DFT results

ordered Sc0.5In0.5N (space group R-3m, rhombohedral) (ε_biax = +2% in the (10-10) plane) was studied in PET-OMAD-S+D3(BJ) (machine-learned potential), where its volume equals 11.9 A^3/atom. Within PET-MAD-S 1.6 (machine-learned potential), silica (SiO2) (space group P6522, hexagonal) is found to have a volume of 18.0 A^3/atom. Experiment gives SiO2 (P3221) a volume of 12.56 Å³/atom (298 K, diffraction).